DFT results

compound  space group  experiment  method  bulk modulus [GPa]
calcium titanium nitride (Ca4TiN4)  P-1  -  DFT-r2SCAN  97
Sc-Cu-In compound ScCuIn2  Cmcm  -  r2SCAN+rVV10  89
Te4O9  R-3  -  r2SCAN+rVV10  53
zirconium iridium antimonide (Zr6IrSb2)  P-62m  -  DFT-r2SCAN  126
Ta-Co-Al compound Ta2CoAl8  P4/mmm  -  DFT-r2SCAN  138
copper aluminum selenide (Cu3AlSe4)  I-42m  -  DFT-r2SCAN  74
AsN9  P2_1/c  -  DFT-r2SCAN  8
ZrZnGa2  P4/mmm  -  DFT-r2SCAN  112
Y9AlGe3S21  R3  -  DFT-r2SCAN  66
samarium platinum germanide (SmPtGe2)  Immm  -  DFT-r2SCAN  121
Mg4TeSe3  Pmn21  -  r2SCAN+rVV10  47
ordered Mg0.75Cd0.25Te  P-43m  -  r2SCAN+rVV10  40
Ni3PtSi4  P21/m  -  DFT-r2SCAN  184
Pr2C2H  C2/c  -  DFT-r2SCAN  62
Te2SeO7  Pmn2_1  -  DFT-r2SCAN  28
Cu-Sn compound Cu3Sn  Cmcm  bulk modulus 113.8 GPa (by the pulse-echo method)  DFT-r2SCAN  125